We ran rVV10 on IrAs3 (Im-3, #204) and found that its heat of formation is -0.34 eV/atom.
We ran PET-OMat (a learned potential that was trained on PBE), at its own relaxed structure and not DFT's on zinc-blende BeS and found that its heat of formation is -1.07 eV/atom. When it is measured, the formation enthalpy is -233 kJ/mol (298 K, thermochemical tables).
We ran BEEF-vdW, with its ensemble's spread on YFe3 (R-3m) and found that its heat of formation is -0.08 eV/atom.
We ran DFT (PBEsol) on half-Heusler YPtSb and found that its heat of formation is -1.23 eV/atom.